Mn2TeSe3 (Pm) by r2SCAN+rVV10 => bulk modulus B_0 38 GPa
monoclinic Ba2CaSn2 (C2/m, no. 12) by r²SCAN => density of states at the Fermi level 0.078 per eV per atom
hexagonal CNb2Zn (P63/mmc, no. 194) by r²SCAN => electron occupation of the 4d subshell per niobium atom 4.2, niobium 4d band centre (filled states only, Fermi level at zero) -2.83 eV, electron occupation of the 3d subshell per zinc atom 9.9, zinc 3d band centre (filled states only, Fermi level at zero) -6.83 eV, electron occupation of the 2p subshell per carbon atom 3.2, carbon 2p band centre (filled states only, Fermi level at zero) -4.53 eV
Ti3VCo2 (P4/mmm) by r²SCAN => Ti–Co nearest-neighbor distance 2.58 Å, Ti–V nearest-neighbor distance 2.68 Å
tetragonal Bi2ClO4Sm (P4/mmm, no. 123) by r²SCAN => abs(C_Q) for O 4.42 MHz, highest zero-field quadrupole resonance frequency of the O nuclei 1.18 MHz, V_zz at the Cl nucleus -0.015 ×10²¹ V/m², asymmetry parameter of the electric field gradient at Cl 0.00, abs(C_Q) for Cl 0.030 MHz, highest zero-field quadrupole resonance frequency of the Cl nuclei 0.015 MHz
Y3CoNi8 (R-3m) by r²SCAN => calculated energy band gap 0.00 eV
monoclinic C26H39Cl2N2O4Y (C2, no. 5) by r2SCAN + SOC => valence-band spin-splitting energy 0.00 meV, spin splitting of the conduction band 0.00 meV
orthorhombic HoPd2Si (Pnma, no. 62) by r²SCAN => C44 46.2 GPa, C55 65.8 GPa, C66 55.0 GPa
trigonal C7H8MnO7 (P3221, no. 154) by r2SCAN+rVV10 => VB1–VB2 splitting in the spin channel of the VBM 0.00 eV
BiO(NO3) (Aem2) by r2SCAN+rVV10 => electron occupation of the 2p subshell per oxygen atom 4.6, oxygen 2p band centre (filled states only, valence band top at zero) -2.92 eV
tetragonal HgLiRbS2 (I-4m2, no. 119) by r2SCAN+rVV10 => volume per atom 23.8 Å3/atom
ZrCuZn3 (P21/m) by r²SCAN => bulk modulus B_0 115 GPa
hexagonal BSi3Ti5 (P63/mcm, no. 193) by r²SCAN => N_3d(E_F) of Ti in states/(eV·Ti atom) 1.05, N_3p(E_F) of Si in states/(eV·Si atom) 0.14, N_2p(E_F) of B in states/(eV·B atom) 0.24
trigonal As (P-3m1, no. 164) by r2SCAN+rVV10 => volume per atom 25.2 Å3/atom; vs observed: As (R-3m): volume 21.52 Å³/atom (299 K, diffraction)
LaHBrF (R-3m) by r2SCAN+rVV10 shifted to the HSE06 gap => n_o(589 nm) 1.98, refractive index at 589 nm for light polarized along c 1.88
tetragonal AsLaNiPdSb (P4/nmm, no. 129) by r²SCAN => density of states at the Fermi level 0.36 per eV per atom